{"compound": "C₂H₄B₇N₇", "space_group": "Pm", "method": "r2SCAN", "electronic permittivity by r2SCAN": 3.58}
{"compound": "AgCu₂Sc₃Se₆", "space_group": "C2/m", "method": "perturbation theory (r2SCAN)", "electronic permittivity, as AMSET was given it": 10.1}
{"compound": "barium diselenide", "space_group": "C222₁", "system": "temperature: 600, bands: hse06, carriers: electrons, doping: 19", "method": "AMSET without the carriers' screening of phonons (r2SCAN's bands fitted to HSE06's, with spin-orbit coupling)", "share of polar phonons in the pure crystal's scattering of electrons at 600 K [%]": 87, "rate at which polar phonons scatter electrons in the pure crystal at 600 K [per ps]": 253.3, "conductivity with 10¹⁹ electrons per cm³ at 600 K by AMSET [S/cm]": 28, "Seebeck coefficient with 10¹⁹ electrons per cm³ at 600 K by AMSET [μV/K]": -498}
{"compound": "Sc₂TiN₃", "space_group": "P3̄m1", "system": "double counting: fixed, bands: r2scan, kelvin: 600, wavelength: 633", "method": "r2SCAN+DMFT at 600 K with no U on the anions and a fixed double counting, paramagnetic, from the conductivity under 0.5 eV", "plasma energy of the conductivity under 0.5 eV by DMFT [eV]": 4.07}
{"compound": "ZnGaAl2", "space_group": "P4/mmm", "system": "(221) surface", "method": "r2SCAN+rVV10", "work function [eV]": 4.15}
{"compound": "Cd₃SiAs₃", "space_group": "P2/c", "method": "r2SCAN+rVV10", "shear modulus [GPa]": 12, "Young's modulus [GPa]": 35}
{"compound": "LaScNi₂Bi₂", "space_group": "P4̄m2", "system": "temperature: 300, bands: hse06", "method": "derived from Boltzmann transport at a constant relaxation time (r2SCAN's bands fitted to HSE06's, with spin-orbit coupling), and from Boltzmann transport with scattering in proportion to the density of states (r2SCAN's bands fitted to HSE06's, with spin-orbit coupling)", "Seebeck coefficient without doping at 300 K on which both models agree [μV/K]": 32}
{"compound": "CuZn2GaS4", "space_group": "I-4", "method": "r2SCAN", "density [g/cm³]": 4.27, "energy above competing phases [meV/atom]": 5, "cohesive energy [eV/atom]": 3.51}
{"compound": "VReS4", "space_group": "Pmma", "method": "r2SCAN+rVV10", "volume [Å³ per atom]": 17.3}
{"compound": "Cd₄In₈Sn₄AsP₁₅", "space_group": "Cm", "method": "r2SCAN+rVV10", "bulk modulus [GPa]": 68}
{"compound": "HfSBr", "space_group": "R3m", "method": "optB86b-vdW", "remark": "the magnetic order is undecided", "largest atomic moment [μB]": 0.18, "magnetisation [T]": 0.09, "size of the spin polarisation at Fermi level [%]": 45, "lead of parallel spins over the best other order [meV per magnetic atom]": 0.0}
{"compound": "LiIr", "space_group": "P6̄m2", "method": "PBEsol", "net magnetic moment [μB per atom]": 0.00}
{"compound": "Al₃Ge", "space_group": "Pmma", "method": "r2SCAN", "formation energy [eV per atom]": 0.08}
{"compound": "CuAg₂Zn₃", "space_group": "P4/mmm", "method": "a learned potential, on a structure that the potential relaxed and DFT didn't", "volume by a learned potential, on a structure that it relaxed and DFT didn't [Å³ per atom]": 14.49, "formation energy by a learned potential, on a structure that it relaxed and DFT didn't [eV per atom]": -0.087, "energy above rivals by a learned potential, on a structure that it relaxed and DFT didn't [meV per atom]": 4}
{"compound": "Cs₃LuHf₂Ge₃TeO₁₆", "space_group": "Cm", "method": "r2SCANh", "formation energy [eV per atom]": -2.46}
{"compound": "CaLu₂O₄", "space_group": "Fd3̄m", "method": "HSEsol", "calculated least direct gap [eV]": 5.48, "density [g/cm³]": 7.33, "energy above competing phases [meV/atom]": 36, "expt.": "CaLu2O4 (CaFe2O4 type, Pnma): density = 8.09 g/cm³ (single crystal, X-ray diffraction)"}
{"compound": "ilmenite-type TiSnO3", "space_group": "R-3", "system": "start: r²SCAN, carriers: holes", "method": "G₀W₀@r2SCAN", "hole mass by G0W0, in the lightest direction [mₑ]": 0.52, "hole mass by G0W0, in the heaviest direction [mₑ]": 0.52, "assured density-of-states mass of the holes by G0W0 [mₑ]": 0.51, "complexity factor of the holes by G0W0": 1.0, "assured complexity factor of the holes by G0W0": 1.0}
{"compound": "La₂NiTiO₆", "space_group": "P2₁/m", "method": "r2SCAN+U", "largest atomic moment [μB]": 1.67, "magnetisation [T]": 0.00, "lead of parallel spins over the best other order [meV per magnetic atom]": -30, "expt.": "La2NiTiO6 (P21/c): ordered moment = 2.05 μB (for Ni, 1.5 K, neutron powder diffraction)"}
{"compound": "Si₃As₂O₉", "space_group": "P6̄2c", "method": "r2SCAN", "density [g/cm³]": 2.83, "energy above competing phases [meV/atom]": 58, "cohesive energy [eV/atom]": 5.57}
{"compound": "HfTaO3N", "space_group": "P21", "method": "r2SCANh", "calculated least direct gap [eV]": 4.15, "calculated band gap with spin-orbit coupling [eV]": 4.06, "density [g/cm³]": 10.52, "energy above competing phases [meV/atom]": 53, "expt.": "Ta0.5Hf0.5N0.5O1.5 (alloy, P21/c): smallest direct gap = 2.66 eV (diffuse reflectance), band gap = 2.27 eV (diffuse reflectance)"}
{"compound": "MgHfH₄", "space_group": "R3̄m", "method": "PBEsol", "net magnetic moment [μB per atom]": 0.00}
{"compound": "PbGdFeTiO₆", "space_group": "P2₁", "method": "r2SCAN", "net magnetic moment [μB per atom]": 0.00}
{"compound": "Mg₄Ti₂Ta₃N₉", "space_group": "P3̄m1", "method": "r2SCAN", "shear modulus [GPa]": 169, "Young's modulus [GPa]": 409}
{"compound": "InBi₃", "space_group": "R3̄m", "method": "r2SCAN+rVV10", "formation energy [eV per atom]": 0.04}